orthorhombic Zn6MgO7 (Imm2), +2% biaxial strain in the (001) plane by PBE+D3(BJ) -> V/N 12.2 Å^3/atom
tetragonal ordered Ga0.5Al0.5P (P-4m2) by optB88-vdW -> enthalpy of formation -0.59 eV per atom
orthorhombic Pd5Fe3 (Pmm2) by EAM (force field) -> bulk modulus K 184 GPa
W4S5Se3 (Pm) by PBE+D3(BJ) -> V/N 18.3 Å^3/atom
SrSeO4 (F-43m) by revPBE+D3(BJ) -> V/N 18.1 Å^3/atom [experiment: SrSeO4 (P21/c): volume = 14.52 Å³/atom (diffraction)]
tetragonal NbWSi4 (I41/amd) by DFT (PBEsol) -> V/N 13.9 Å^3/atom
tetragonal ZrAl2PbO6 (P4/mmm) by SCAN -> shear modulus (VRH average) 142.1 GPa, E_Hill 351.3 GPa, elastic constant C11 394.8 GPa, elastic constant C12 157.1 GPa, elastic constant C13 129.8 GPa
rhombohedral InGaNAs (R3m), at 4 GPa by rVV10 -> average DOS within approximately ±0.2 eV of the Fermi level 0.246 states/eV per atom
3R-MoSSe (R3m) by PBE+D3(BJ) -> lattice constant a 3.217 Å, c-axis lattice parameter 18.46 Å, ρ_calc 6.232 g/cc, average nearest-neighbor distance ⟨d_NN⟩ 2.444 Å
monoclinic Al5ScN6 (C2/m), -1% uniaxial strain along [010] by DFT (PBEsol) -> longest Sc–neighbour distance in the first coordination sphere 2.155 Å, strain averaged over the two transverse directions 0.174 %
GeSi3 (R3m), +0.75% biaxial strain in the (0001) plane by HSE06@PBE -> computed band-gap energy 1.03 eV
orthorhombic WTiO5 (Pmn21) by DFT (PBEsol) -> ρ_calc 5.644 g/cc, average nearest-neighbor distance ⟨d_NN⟩ 1.814 Å, lattice constant a 3.791 Å, lattice parameter b 3.852 Å, c-axis lattice parameter 12.56 Å, average Ti-site bond length (5 nearest neighbors) 1.955 Å
monoclinic PdIrSi2 (P21/m) by DFT-LDA -> enthalpy of formation -0.71 eV per atom
orthorhombic ordered TaSi0.5Ge0.5 (Immm) by r2SCAN meta-GGA -> average DOS within approximately ±0.2 eV of the Fermi level 0.439 states/eV per atom, ⟨v_F⟩ 7.199 10⁵ m/s
rhombohedral Ni4Pt2Fe (R-3m), -2.4% biaxial strain in the (0001) plane, other dimensions held by PET-OMat-S (machine-learned potential) -> energy difference ΔE with respect to the unstrained lattice 27.66 meV per atom, mean biaxial stress (tension positive) -15.82 GPa
tetragonal VWGe2Si2 (P4mm) by DFT-LDA (remark: doubtful: it includes the strain energy of another functional's geometry) -> enthalpy of formation -0.28 eV per atom
In2YAlN4 (I-42m) by PET-MAD-S 1.6 (machine-learned potential) -> shear modulus (VRH average) 51.17 GPa, E_Hill 137.0 GPa, elastic constant C11 195.5 GPa, elastic constant C12 121.5 GPa, elastic constant C13 125.0 GPa, elastic constant C33 151.7 GPa
NiFe (P4/nmm), -1% biaxial strain in the (110) plane by DFT (PBE) -> magnetization M 1.60 μB per atom [experiment: unstrained Fe0.5Ni0.5 (alloy, Fm-3m): saturation moment per atom = 1.65 μB (magnetisation)]
cubic Zr3GeO8 (P-43m) by DFT (PBEsol) -> frequency of the lowest Γ-point optical mode (negative values denote imaginary frequencies) 150.7 cm⁻¹
trigonal ordered FeSe0.5Te0.5 (P3m1) by revPBE -> magnetization M 0.00 μB per atom
cubic ordered Mg0.75Zn0.25Te (P-43m), -1% biaxial strain in the (111) plane by PBE0@PBE -> computed lowest direct band-gap energy E_dir 3.294 eV
ordered Hf0.8Ti0.2Se2, freestanding sheet, +1% biaxial strain in its plane by DFT (PBEsol) -> energy difference ΔE with respect to the unstrained lattice 1.870 meV per atom, average in-plane stress σ_2D (+ tensile, − compressive) 0.827 N/m
orthorhombic ZrCaSb2Si2 (Imm2) by PET-MAD-S 1.6 (machine-learned potential) -> enthalpy of formation -0.21 eV per atom
ZnSnN2 (P-6m2) by rVV10 -> average DOS within approximately ±0.2 eV of the Fermi level 0.285 states/eV per atom, ⟨v_F⟩ 2.804 10⁵ m/s
orthorhombic CoPtGeSi (Pmc21), -1.5% uniaxial strain along [100] by DFT (PBE) -> V/N 14.3 Å^3/atom
orthorhombic BeIBr (Ima2), -3.6% biaxial strain in the (001) plane, other dimensions held by r2SCAN+D3(BJ) -> average nearest-neighbor distance ⟨d_NN⟩ 2.254 Å, shortest I–neighbor distance in the first coordination shell 2.400 Å, longest I–neighbour distance in the first coordination sphere 2.400 Å
half-Heusler NiHfSi by optB86b-vdW -> V/N 15.9 Å^3/atom
orthorhombic Al6Ti2Nb (C222) by PBEsol+SOC -> average DOS within approximately ±0.2 eV of the Fermi level 1.067 states/eV per atom
chalcopyrite cadmium germanium arsenide, +1.5% biaxial strain in the (001) plane by rev-vdW-DF2 -> V/N 26.1 Å^3/atom
CsMnAs2Te7 (C2) by BLYP -> average DOS within approximately ±0.4 eV of the Fermi level 0.441 states/eV per atom, electron spin polarization in an energy window around E_F -10.85 %, maximum local spin moment 2.745 μ_B
wurtzite zinc selenide (P63mc) by MACE-MPA-0+D3(BJ) (machine-learned potential) -> V/N 22.9 Å^3/atom [experiment: volume = 22.39 Å³/atom (diffraction)]
tetragonal Ti2PbSrO6 (P4/mmm), P4/mmm order with 67% unlike pairs by HSE06 hybrid DFT -> computed band-gap energy 2.72 eV [experiment: Pb0.5Sr0.5TiO3 (alloy): optical gap = 3.55 eV (film)]